DFT results

Q: What does r²SCAN+U shifted to the HSE06 gap give for rhombohedral CsRb2Mo3F12 (space group R-3m)?
A: The no(589 nm) is 1.53 and the refractive index along the c axis at 589 nm is 1.57.

Task: estimate the r²SCAN shifted to the HSE06 gap result for monoclinic KNa2POS3 (space group Cm).
Answer: RI at 589 nm (8° from the c axis) 1.81, n (E ∥ b, λ = 589 nm) 1.93 and n(589 nm) nearly ⊥ bc 1.94

Q: What does r²SCAN shifted to the HSE06 gap give for monoclinic K3NaPu2O6 (space group C2/m)?
A: The n (λ = 589 nm, E nearly ⊥ ab) is 1.78, the n (λ = 589 nm, E at 4° to a) is 2.04 and the n (E ∥ b, λ = 589 nm) is 2.05.

Task: estimate the r²SCAN+U shifted to the HSE06 gap result for NaUBr6 (space group C2).
Answer: n (λ = 589 nm, E at 5° to a) 1.99, n (E ∥ b, λ = 589 nm) 2.00 and n (λ = 589 nm, E nearly ⊥ ab) 2.00

Q: What does r²SCAN+rVV10 shifted to the HSE06 gap give for monoclinic NaTlRuBr6 (space group C2)?
A: The n (λ = 589 nm, E at 38° to a) is 2.21, the RI at 589 nm (40° from the c axis) is 2.48 and the n (E ∥ b, λ = 589 nm) is 2.90.

Q: What does r²SCAN+rVV10 shifted to the HSE06 gap give for monoclinic K2AuTlO (space group P21/m)?
A: The n (E ∥ b, λ = 589 nm) is 1.52, the refractive index along the c axis at 589 nm is 2.63 and the refractive index at 589 nm normal to the bc plane is 2.77.

Task: estimate the r²SCAN shifted to the HSE06 gap result for monoclinic rubidium rhodizonate (RbC3O3) (space group C2/m).
Answer: n (E ∥ b, λ = 589 nm) 3.56, RI at 589 nm (24° from the c axis) 1.59 and n (λ = 589 nm, E at 32° to a) 2.12

Q: What does r²SCAN+rVV10 shifted to the HSE06 gap give for triclinic C9H9Cl2N3O3S (space group P-1)?
A: The RI at 589 nm (25° from the c axis) is 1.55, the n (λ = 589 nm, E at 43° to a) is 1.84 and the refractive index for 589 nm light polarised at an angle of 33° to the b-axis is 1.92.

Task: estimate the r²SCAN+rVV10 shifted to the HSE06 gap result for β-uranyl hydroxide.
Answer: refractive index na at 589 nm 1.80, n (E ∥ b, λ = 589 nm) 1.77 and refractive index along the c axis at 589 nm 1.95
In experiments on it, the refractive index is 1.78 (β, at 589 nm, greatest principal value) and the refractive index is 1.745 (β, at 589 nm, middle principal value).

Task: estimate the r²SCAN shifted to the HSE06 gap result for tetragonal AgZnVO4 (space group I-4).
Answer: no(589 nm) 2.03 and refractive index along the c axis at 589 nm 2.07

Task: estimate the r²SCAN shifted to the HSE06 gap result for Ag2HfF6 (space group P42/mnm).
Answer: no(589 nm) 1.55 and refractive index along the c axis at 589 nm 1.56

Task: estimate the r²SCAN+rVV10 shifted to the HSE06 gap result for monoclinic CeNdBr5 (space group P21/m).
Answer: RI at 589 nm (21° from the c axis) 2.17, n (λ = 589 nm, E at 31° to a) 2.20 and refractive index for 589 nm light polarised at an angle of 35° to the b-axis 2.45

Task: estimate the r²SCAN shifted to the HSE06 gap result for orthorhombic Ce2US6 (space group Immm).
Answer: refractive index na at 589 nm 3.08, n (E ∥ b, λ = 589 nm) 2.64 and refractive index along the c axis at 589 nm 2.75

Task: estimate the r²SCAN+rVV10 shifted to the HSE06 gap result for orthorhombic BaTb2S4 (space group Pnma).
Answer: refractive index na at 589 nm 2.44, n (E ∥ b, λ = 589 nm) 2.50 and refractive index along the c axis at 589 nm 2.48

Q: What does r²SCAN shifted to the HSE06 gap give for monoclinic La2NpPuN6 (space group P21/c)?
A: The RI at 589 nm (48° from the c axis) is 3.26, the n (E ∥ b, λ = 589 nm) is 3.33 and the n (λ = 589 nm, E at 14° to a) is 3.51.

Task: estimate the r²SCAN+rVV10 shifted to the HSE06 gap result for orthorhombic silicon diarsenide.
Answer: refractive index na at 589 nm 3.91, n (E ∥ b, λ = 589 nm) 3.71 and refractive index along the c axis at 589 nm 3.88

Task: estimate the r²SCAN+rVV10 shifted to the HSE06 gap result for triclinic C10H7Br2NO3S (space group P-1).
Answer: n (λ = 589 nm, E at 46° to a) 1.58, RI at 589 nm (31° from the c axis) 2.02 and refractive index for 589 nm light polarised at an angle of 45° to the b-axis 2.07

Q: What does r²SCAN+U shifted to the HSE06 gap give for MnNbO3F (space group P21/m)?
A: The refractive index at 589 nm normal to the bc plane is 1.95, the n (E ∥ b, λ = 589 nm) is 2.00 and the refractive index along the c axis at 589 nm is 2.14.

Task: estimate the r²SCAN shifted to the HSE06 gap result for monoclinic KBC3F5 (space group P21/c).
Answer: n (λ = 589 nm, E at 22° to a) 1.43, n (E ∥ b, λ = 589 nm) 1.64 and RI at 589 nm (50° from the c axis) 1.66

Task: estimate the r²SCAN shifted to the HSE06 gap result for trigonal NaAcFeH6 (space group P3m1).
Answer: no(589 nm) 2.24 and refractive index along the c axis at 589 nm 2.16

Q: What does r²SCAN shifted to the HSE06 gap give for orthorhombic lanthanum aluminate (LaAlO3) (space group Imma)?
A: The refractive index na at 589 nm is 2.06, the n (E ∥ b, λ = 589 nm) is 2.05 and the refractive index along the c axis at 589 nm is 2.07.
As measured, LaAlO3 (R-3c) has a refractive index of 2 (at 1240 nm, spectroscopic ellipsometry) and a refractive index of 2 (single crystal, at 611 nm).

Q: What does r²SCAN shifted to the HSE06 gap give for orthorhombic SrCuZn2F8 (space group Cmmm)?
A: The refractive index na at 589 nm is 1.48, the n (E ∥ b, λ = 589 nm) is 1.43 and the refractive index along the c axis at 589 nm is 1.49.

Q: What does r²SCAN+rVV10 shifted to the HSE06 gap give for orthorhombic octasulfur monoxide (S8O) (space group Pca21)?
A: The refractive index na at 589 nm is 2.53, the n (E ∥ b, λ = 589 nm) is 2.58 and the refractive index along the c axis at 589 nm is 2.18.

Task: estimate the r²SCAN+rVV10 shifted to the HSE06 gap result for triclinic Se2S (space group P1).
Answer: n(589 nm, E ⊥ ab) 2.45, refractive index for 589 nm light polarised at an angle of 43° to the b-axis 2.81 and n (λ = 589 nm, E at 38° to a) 3.02